DFT results

r²SCAN gives U₄BN₃ [Pm-3m, No. 221] a calculated density of 13.56 g/cm³, a ΔE vs. competing phases of 194 meV atom⁻¹, a cohesive energy of the solid of 6.36 eV per atom and a N(EF) of 0.86 per eV per atom.
an optimally tuned hybrid (PBE-based) predicts that K₂PH₂ [Imm2, No. 44] has an offset of the lowest direct gap above the band gap, calculated with the optimally tuned hybrid of 0.00 eV, a tuned short-range exact-exchange admixture of 35.1 % and a position variance ⟨r²⟩ − ⟨r⟩² of the tuning Wannier function of 3.34 Å².
r²SCAN+D4 gives SeOCl₂ [P-1, No. 2] a cell volume per atom of 25.4 Å³ per atom.
r²SCAN0 predicts that δ-AlO(OH) [Pmn2₁, No. 31] has a computed VBM–CBM gap of 9.42 eV.
r²SCAN gives Rh₂CuGa intermetallic [Fm-3m, No. 225] a magnetic moment of 0.00 μ_B/atom.
r²SCAN gives BaBeSi₂O₆ [P2₁, No. 4] a calculated density of 4.07 g/cm³ and a cohesive energy of the solid of 6.36 eV per atom.
r²SCAN+rVV10 predicts that the iron titanium oxide FeTiO₂ [R-3m, No. 166] has a formation enthalpy of -1.96 eV per atom.
r²SCAN+rVV10 predicts that Na2Mg3C6Cl8 [P-3m1] has a compression modulus of 50 GPa.
r²SCAN gives the cobalt silicide Co₄Si [R-3m, No. 166] a cell volume per atom of 10.7 Å³ per atom.
In experiments on Mo2B (I4/mcm), the formation enthalpy is -106.8 kJ/mol (tetragonal). r²SCAN predicts that tetragonal Mo₂B has a formation enthalpy of -0.33 eV per atom.
r²SCAN predicts that the calcium manganese cobalt germanide Ca₂MnCo₂Ge₅ [Ibam, No. 72] has a formation enthalpy of -0.37 eV per atom.
r²SCAN+rVV10 predicts that Tl2YAuTe3 [P-1] has a cell volume per atom of 31.4 Å³ per atom.
r²SCAN gives the lithium indium oxide Li₅InO₄ [C2/m, No. 12] a formation enthalpy of -1.96 eV per atom.
r²SCAN gives Mn₂TlAsTe [P4/mmm, No. 123] a maximum on-site magnetic moment of 4.03 μ_B, a saturation magnetization of 0.00 T and a min(E_non-FM) − EFM of -349 meV per magnetic atom.
r²SCAN gives Mg₃Ti₆C₂N₇ [I4₁/a, No. 88] a compression modulus of 229 GPa.
r²SCAN+rVV10 predicts that the rubidium beryllium oxide Rb₂Be₂O₃ [Cmce, No. 64] has a magnetic moment of 0.00 μ_B/atom.
HSE06 predicts that PdTeS [P2₁, No. 4] has a computed VBM–CBM gap of 1.22 eV.
As measured, Lu2V2O7 (Fd-3m) has a Curie-Weiss temperature of 97.4 K (from the high-temperature magnetic susceptibility, on a powder). r²SCAN+U+rVV10 fit to orders gives pyrochlore Lu2V2O7 [Fd-3m] a width of the magnon spectrum from mapping the energies of magnetic orders onto a spin model of 59 meV, a θCW (fit to energies of magnetic configurations) of 86 K and a spin-wave stiffness D from energy mapping of 103 meV Å².
G0W0 from r²SCAN (with r²SCAN's spin-orbit coupling added) gives berndtite (SnS₂) [P-3m1, No. 164] a smallest vertical gap minus band gap by single-shot GW including spin-orbit effects of 0.40 eV.
HSE06 gives KNiAsO₄ [R-3, No. 148] a computed smallest direct gap of 4.78 eV.
Experimentally, LiOH(H2O) (monoclinic, C2/m) has a density of 1510 kg/m³ (298 K). r²SCAN+D4 predicts that LiOH·H₂O [Pm, No. 6] has a calculated density of 1.56 g/cm³.
RPBE against the same mixture gives Sr₂PdGe₂O₇ [C2/c, No. 15] (compare: mixture) a RPBE reaction energy for formation from the competing phases of 29 meV atom⁻¹.
r²SCAN predicts that ScMnNi2 [Fm-3m] has a magnetic moment of 1.26 μ_B/atom.
HSE06 gives Fr₂TeAt₆ [Fm-3m, No. 225] a computed smallest direct gap of 1.48 eV.